Calculated properties

[PET-MAD-S 1.6 (machine-learned potential)] Ca3HgF8 (space group Pm-3m): shear sound speed (polycrystalline) = 2.754 km s⁻¹, θD from elastic constants = 383.5 K
[WC] ordered Mg0.5Zn0.5Se (space group P-4m2), P = 2 GPa: mean atomic volume = 23.4 Å³ per atom
[PBEsol] silicon carbide (space group Imm2): mean atomic volume = 10.8 Å³ per atom; vs experimental value: SiC (R3m): volume 10.35 Å³/atom (diffraction)
[PBEsol] Y2Sc3AgSe8 (space group R3m): mean atomic volume = 26.0 Å³ per atom
[rigid-ion Morse (force field)] LiNbO3-type MgTiO3 (space group R3c), -1% biaxial strain in the (10-10) plane: mean atomic volume = 10.2 Å³ per atom; vs experimental value: unstrained MgTiO3 (R-3): volume 10.25 Å³/atom (diffraction)
[r2SCAN] wurtzite GaP (space group P63mc), +1.5% biaxial strain in the (10-10) plane: frequency of the lowest Γ-point optical mode (negative values denote imaginary frequencies) = 83.85 cm^-1, direction-averaged optical dielectric constant = 9.318, zero-frequency electronic refractive index (directional average) = 3.053; vs experimental value: unstrained GaP (cubic, F-43m): electronic permittivity 9.11; unstrained GaP (sphalerite, F-43m): refractive index 3.2
[PET-OMat-S (machine-learned potential)] KAlSe2 (space group R-3m): frequency of the lowest Γ-point optical mode (negative values denote imaginary frequencies) = 93.82 cm^-1, orientation-averaged phonon thermal conductivity at 300 K = 2.559 W m⁻¹ K⁻¹, phonon thermal conductivity perpendicular to the c-axis at 300 K = 2.871 W m⁻¹ K⁻¹, lattice thermal conductivity in the c direction at 300 K = 1.935 W m⁻¹ K⁻¹, Tr(κL)/3 at 300 K with zero isotopic mass variance = 2.590 W m⁻¹ K⁻¹
[optB86b-vdW] SrCa3Sb4N4 (space group Cm) (remark: doubtful: it includes the strain energy of another functional's geometry): mixing energy relative to CaSbN and SrSbN in the P21/m structure = 10.27 meV atom⁻¹